First-principles data

## Mn-Ga compound MnGa4 (Im-3m), [110], [001] shear strain component = +3%
rVV10 results
remark: not the ground state
mean density of states in a window of roughly ±0.2 eV centred on EF: 0.420 states/eV per atom
spin polarization near EF: 49.46 %
maximum local spin moment: 0.672 Bohr magnetons
E(ε) − E(0): 3.121 meV per atom
shear stress τ: 1.869 GPa
experiment: unstrained MnGa4 (cubic PtHg4 type, Im-3m): ordered moment = 0.8 μB (for Mn, 1.5 K, neutron powder diffraction)

## scandium gallium oxide (ScGaO3) (C2/c)
SevenNet-l3i5 (machine-learned potential) results
remark: without LO-TO splitting
maximum zone-center phonon frequency (no LO-TO splitting): 692 cm-1

## carbon dioxide (C2221)
DFT-r2SCAN results
calculated direct band gap: 7.756 eV

## Pr2ZrO2 (I4/mmm)
DFT-HSE06 results
remark: doubtful: it relaxed to a cell whose proportions differ from the given one's by over 8%
calculated bandgap: 0.00 eV

## Zr3PtNiZnAl3 (P-6)
mBEEF results
mean density of states in a window of roughly ±0.2 eV centred on EF: 0.421 states/eV per atom

## CS14 (R-3m), +3% biaxial strain in the (0001) plane
DFT (LDA) results
harmonic average of the effective mass of holes over crystal directions: 3.164 m0

## LuZnSbO (P4/nmm)
DFT-HSE06 results
calculated direct band gap: 1.363 eV

## Ti-Mo-Al compound Ti4MoAl3 (P4/mmm)
PET-OMat-S (machine-learned potential) results
K0: 119 GPa

## MnRh2Pt6 (C2/m)
SevenNet-0 (machine-learned potential) results
remark: not the ground state
frequency of the lowest Γ-point optical mode (negative values denote imaginary frequencies): 58.21 cm-1

## TiPd6Ge6 (P6/mmm)
DFT-PBEsol results
average volume per atom: 15.8 Å^3/atom

## SrReF6 (R-3)
DFT-PBEsol results
theoretical density: 3.988 g/cm³
mean nearest-neighbor separation: 2.009 Å
unit cell dimension a: 6.073 Å
length of lattice vector c: 15.17 Å
mean distance between the strontium site and the 6 closest atoms: 2.395 Å

## hafnium zirconium niobium nitride (HfZr3NbN5) (Imm2), [001], [010] shear strain component = +6.75%
PET-OMat-S (machine-learned potential) results
E(ε) − E(0): 14.49 meV per atom
shear stress τ: 6.139 GPa